PBEsol gives cubic aluminium phosphide(110) (thickness t = 7.7 Å) an electron affinity χ of 4.5 eV.
PBE predicts that the point defect Va_Si× (site 2 of 5) in TaSi₅C₆ [#156] (48-atom supercell) has a mean outward NN displacement Δr around the defect of 0.215 Å and a largest host-atom relaxation distance of 0.232 Å.
HSE06@PBE predicts that defect stannite zinc indium selenide(101) (thickness t = 5.1 Å) has a calculated energy band gap of 2.2 eV. Experiment gives ZnIn2Se4 (I-42m) a band gap of 1.82 eV (film, 293 K, optical absorption).
r2SCAN predicts that Zr2AlN [P63/mmc] has an electronic DOS in a window of about ±0.4 eV centered on the Fermi energy of 0.368 states/eV per atom.
PBEsol predicts that ordered Ba₀.₅Sr₀.₅TiO₃ [#8] has a calculated energy band gap of 2.0 eV. In experiments on Ba0.5Sr0.5TiO3 (alloy, Pm-3m), the band gap is 3.46 eV (film, optical absorption edge).
PBEsol gives the (001) surface of ZrVP [Pnma] (11.7 Å film) an electron work function of 3.9 eV.
HSE06 gives wurtzite aluminum nitride(112̄0) (thickness t = 9.3 Å) an electron affinity χ of 2.5 eV. Measurements on AlN (P63mc) find an electron affinity of 1.9 eV.
HSEsol gives the (100) surface of AlB2N3 [Imm2] (8.2 Å film) an ionization potential (IP) of 6.6 eV.
r2SCAN gives a freestanding sheet of GeGa₂Te₄ [#160] (layer count 2) an electronic DOS in a window of about ±0.2 eV centered on the Fermi energy of 0.220 states/eV per atom.
WC predicts that the point defect Va_Si× in Ge₂Si [#119] (30-atom simulation cell, Si-rich chemical potentials) (remark: doubtful: it includes the strain energy of another functional's geometry) has an E_form of 2.7 eV.
Tersoff (force field) gives keatite (silicon dioxide) an average volume per atom of 15 A^3/atom. Measurements on SiO2 (P43212) find a volume of 13.22 Å³/atom (293 K, diffraction).
LAK gives W₃Ta₃C₅ [#8] an electronic DOS in a window of about ±0.4 eV centered on the Fermi energy of 0.334 states/eV per atom.
revPBE+D3(BJ) predicts that the (110) surface of Ag [Fm-3m] (4.2 Å film) (remark: doubtful: it includes the strain energy of another functional's geometry) has a γ_surf of 1.9 J/m². In experiments on Ag (Fm-3m), the mean surface energy is 1.14 J/m² (crystal-vapour).
optB88-vdW predicts that a sheet of ScHO2 [Cmc21] (1 layer) has an ionization potential (IP) of 5.5 eV.
PW91 predicts that ordered K₀.₅Na₀.₂₅Li₀.₂₅TaO₃ [#38] (remark: doubtful) has a harmonic average of the effective mass of holes over crystal directions of 1.731 m₀.
PET-MAD-S 1.6 (machine-learned potential) gives BiCl₂F [#123] (remark: doubtful: the cell and its end members may not have kept one structure) an alloy formation enthalpy from the Pm3̄m parent compounds BiF₃ and BiCl₃ of -9.199 meV/atom.
PBE0 gives ZnCd₂Te₃ [#119] a calculated widest band gap in the vicinity of the Fermi level of 2.503 eV and a calculated electronic gap between occupied and empty levels of 2.503 eV.
r²SCAN+rVV10 predicts that a freestanding sheet of α-titanium tribromide (1L nanosheet) has a maximum local spin moment of 0.891 Bohr magnetons.
PBE+D3(BJ) predicts that a freestanding sheet of PtSnS₄ [#12] (layer count 2) has an electron affinity χ of 5.0 eV.
r²SCAN+D3(BJ) gives a sheet of GaS [R-3m] (1 layer) a cleaving energy of 0.3 J/m².
HSE06 predicts that LiKTe [#129] (+1.5% biaxial strain in the (001) plane) has a calculated widest band gap in the vicinity of the Fermi level of 3.347 eV and a calculated electronic gap between occupied and empty levels of 3.347 eV.
PBEsol gives Zr2Ti2NbN5 [C2/m] an average volume per atom of 11 A^3/atom.
SevenNet-0 (machine-learned potential) predicts that MoTiHf₂Si₈ [#3] has a G_VRH of 48.53 GPa, a VRH-averaged elastic modulus E of 131.3 GPa and an ω_max(Γ) of the simulation cell of 329.8 cm⁻¹.
MACE-MPA-0 (machine-learned potential) gives the point defect Ni_Al× in nickel monoaluminide [#166] (32-atom simulation cell, Ni-rich chemical potentials) an E_form of -0.7 eV.
LDA predicts that Zn₂BaAs₂(010) [#62] (thickness t = 6.3 Å) has an electron affinity χ of 3.7 eV.
PBE predicts that CuInS2 [Ama2] (remark: doubtful: it includes the strain energy of another functional's geometry) has an E_f of -0.5 eV per atom. Experimentally, CuInS2 (I-42d) has a formation enthalpy of -222 kJ/mol (give or take 0.034, from 902 to 1,110 K, by Knudsen-cell mass spectrometry).
LDA predicts that the point defect Hg_Ag in ordered AgCl₀.₅Br₀.₅ [#166] (1 of 14 replaced) (remark: doubtful) has a net spin magnetisation per cell of 0.000 Bohr magnetons and a maximum local spin moment of 0.000 Bohr magnetons.
PBE predicts that a (111) thin film of cobalt disilicide (approximately 9 Å thick) has an electron work function of 5.1 eV.
r2SCAN predicts that the point defect P_O in HCdOCl [#186] (1 of 8 replaced) has an a-axis lattice constant of 3.717 Å, a unit-cell parameter c of 10.74 Å, a d_avg (doped site to nearest atom) of 1.396 Å and a relative change in volume per atom of 6.255 %.
PBE gives NiCoB₂(110) [#38] (thickness t = 4.1 Å) an ionization potential (IP) of 5.3 eV.
SevenNet-0 (machine-learned potential) gives PbPtTh [#189] (remark: doubtful: it relaxed to a cell whose proportions differ from the given one's by over 8%) an average volume per atom of 25 A^3/atom.
r2SCAN gives AlBN₂(112̄0) [#160] (thickness t = 14.2 Å) (remark: doubtful: the cells may differ in a second way, such as a distortion that only some of them made, so their differences needn't come from the stated change) a calculated Eg (direct) of 2.851 eV.